DFT results

Task: estimate the DFT-r2SCAN result for K₂NbVS₄ (space group P-6m2).
Answer: compression modulus 76 GPa

Q: What does SevenNet-l3i5 (machine-learned potential) give for Zr₂CoPd₃Ge₃ (space group Amm2) (remark: doubtful: it relaxed to a cell whose proportions differ from the given one's by over 8%)?
A: The compression modulus is 150 GPa.

Q: What does MEAM (force field) give for Si₁₃C (space group Imm2)?
A: The compression modulus is 105 GPa.

Q: What does DFT-r2SCAN give for SrMg₄Ag₅ (space group P4/mmm)?
A: The compression modulus is 57 GPa.

Task: estimate the BLYP result for ZnSnBr₆ (space group R-3).
Answer: compression modulus 17 GPa

Task: estimate the PET-OMAD-S (machine-learned potential) result for Ca5Cd4Al (space group P4/mmm).
Answer: compression modulus 37 GPa

Task: estimate the DFT-HSE06 result for CaCl2 (space group Pnma).
Answer: compression modulus 13 GPa

Task: estimate the MACE-MPA-0 (machine-learned potential) result for PbCuSbTe₃ (space group P2₁/m).
Answer: compression modulus 17 GPa

Q: What does DFT-PBEsol give for silver telluride (Ag₂Te) (space group Cmcm)?
A: The compression modulus is 31 GPa.
Experiment gives Ag2Te (monoclinic beta-Ag2Te, P21/c) a bulk modulus of 66.48 GPa (powder, 300 K, high-pressure XRD).

Q: What does DFT-r2SCAN give for TiVCr (space group Imma)?
A: The compression modulus is 172 GPa.

Task: estimate the DFT-PBEsol result for TiCoSi (space group F-43m).
Answer: compression modulus 174 GPa

Q: What does DFT-PBEsol give for YGeTaO₆ (space group P312)?
A: The compression modulus is 166 GPa.

Task: estimate the DFT-r2SCAN result for Hf2CoIn (space group P4/mmm).
Answer: compression modulus 118 GPa

Q: What does HISS give for LiAgGa2Se4 (space group I-4)?
A: The compression modulus is 49 GPa.

Q: What does EAM (force field) give for Co4Pt3 (space group I4/mmm) (remark: doubtful: the cell is unstable against strain in DFT)?
A: The compression modulus is 208 GPa.

Q: What does DFT-PBEsol give for InAlPSb (space group P222₁)?
A: The compression modulus is 59 GPa.

Task: estimate the DFT (LDA) result for Tl2S (space group P-3m1) (on the lattice of Tl2Se) (remark: doubtful: it relaxed to a cell whose proportions differ from the given one's by over 8%).
Answer: compression modulus 21 GPa

Q: What does SevenNet-0 (machine-learned potential) give for BaMg4GeSi2 (space group P4/mmm)?
A: The compression modulus is 48 GPa.

Task: estimate the DFT-PBEsol result for CoLa₂MnO₆ (space group R-3).
Answer: compression modulus 180 GPa

Q: What does PET-OMat-S (machine-learned potential) give for TaCo₆Ag₅ (space group Cmmm)?
A: The compression modulus is 126 GPa.

Task: estimate the DFT-PBEsol result for SrRuCuZn (space group R3m).
Answer: compression modulus 69 GPa

Q: What does PET-MAD-S 1.6+D3(BJ) (machine-learned potential) give for Cd₂Zn₂S₃Se (space group R3m)?
A: The compression modulus is 64 GPa.

Q: What does r²SCAN+D3(BJ) give for Zr₅SSe₉ (space group P3m1)?
A: The compression modulus is 35 GPa.

Q: What does DFT-PBEsol give for Ti₂MnPt₂CuIn₂ (space group P-4m2)?
A: The compression modulus is 121 GPa.